formula, symmetry, functional, largest spin moment on one atom [μB], Drude plasma energy (mean over directions) [eV], Drude plasma energy (in the basal plane) [eV], Drude plasma energy (along c) [eV], "resistivity times mean free path, ρλ (mean over directions) [10⁻¹⁶ Ω m²]", "resistivity times mean free path, ρλ (in the basal plane) [10⁻¹⁶ Ω m²]", experiment
hcp cobalt metal, "P6_3/mmc, hexagonal", PBEsol, 1.552, 6.327, 6.097, 6.764, 6.049, 7.059, "ordered moment 1.71 μB (powder, for Co), plasma energy 3.97 eV (Drude fit by eye to infrared optical constants); Co (P63/mmc): product of resistivity and mean free path 12.2 10⁻¹⁶ Ω m² (film, by Fuchs' model, Fuchs-Sondheimer fit of resistivity against thickness)"